First-principles data

| Compound | Space group | Case | Theory | Result | experiment |
|---|---|---|---|---|---|
| zinc-blende CdS | F-43m, cubic | - | r2SCAN meta-GGA | enthalpy of formation -0.81 eV per atom | formation enthalpy -148 kJ/mol (give or take 0.022, at 298 K, by oxide melt solution calorimetry) |
| Cs2LiScCl6 | R-3m | (01-12) surface | r2SCAN meta-GGA | E_vac − E_VBM 6.60 eV | - |
| InTi | P4/mmm, tetragonal | - | PBEsol, harmonic | lowest non-acoustic phonon frequency at Γ using the PBEsol functional (negative values denote imaginary modes) 172 1/cm; ω_max(Γ) (PBEsol, no NAC) 240 1/cm; lowest cell-doubling zone-boundary phonon frequency from PBEsol (imaginary frequencies given as negative) 92 1/cm; largest imaginary phonon frequency from PBEsol (shown as negative, 0 if none) 0 1/cm; maximum phonon frequency (PBEsol) 275 1/cm; ⟨ωph⟩ from PBEsol 164 1/cm | - |
| Mn5B6 | Cmmm, orthorhombic | - | r²SCAN+DMFT at 600 K with a fixed double counting | minimum of the magnetic-ion character at the VBM and at the CBM (DMFT, 0 if gapless or if the gap is set by a wide band) 0.00 % | - |
| AlNi3Sc3 | Cmcm, orthorhombic | - | r2SCAN meta-GGA | enthalpy of formation -0.53 eV per atom | - |
| ordered Na0.8Li0.2F | Immm, orthorhombic | (011)-oriented surface | r2SCAN meta-GGA | specific surface energy 0.47 J/m^2 | - |
| Al4ZnAs4Se | R3m, rhombohedral | - | HSE06 hybrid DFT | calculated band gap 2.14 eV | - |
| NiThSi3 | Cmmm, orthorhombic | - | r²SCAN+DMFT at 600 K with a fixed double counting | minimum of the magnetic-ion character at the VBM and at the CBM (DMFT, 0 if gapless or if the gap is set by a wide band) 0.00 % | - |